Computed values

Heusler MnNi2Sb (Fm-3m), (110) surface, 8.4 Å film / RPBE / work function φ 3.98 eV
BaZrO3 (Cmmm), Nb substituting for Zr, under +1.2% of biaxial strain in the (110) plane, 16.7% Nb / PBE / lattice parameter along the a axis 5.892 Å / lattice constant b 6.056 Å / c-axis lattice parameter 4.282 Å / mean distance between the dopant and its 6 nearest neighbours 2.061 Å / relative change in volume per atom -0.745 %
SnGe₂ (P3m1, no. 156), In_Ge defect (next to 4 Ge), sublattice concentration 1/16 / LDA / energy of substitution 0.25 eV
MnCl3 (P3212), sheet, 1 layer / rVV10 (remark: not the ground state) / IP 6.76 eV
SrCaTi2O6 (I-42m), (100) surface, 8.1 Å film / PBEsol / mean nearest-neighbour (NN) spacing 1.982 Å / film thickness t from the outermost nuclear positions 7.331 Å / minimum interatomic distance 1.762 Å
TaW (C2/m, no. 12), (1 0 0) facet, 11.2 Å thin film / r2SCAN / electronic density of states near the Fermi level (within about 0.2 eV) 0.881 states/eV per atom
zirconium titanate (P2₁, no. 4), (0 0 1) facet, 5.1 Å thin film / PBE / surface energy per unit area 2.04 J m⁻²
bixbyite dimanganese trioxide (Ia3̄, no. 206) / PBEsol+U / max. atomic spin moment m_s 4.010 μB [measured: Mn2O3 (Pbca): ordered moment = 3.5 μB (for Mn, 2 K, neutron powder diffraction)]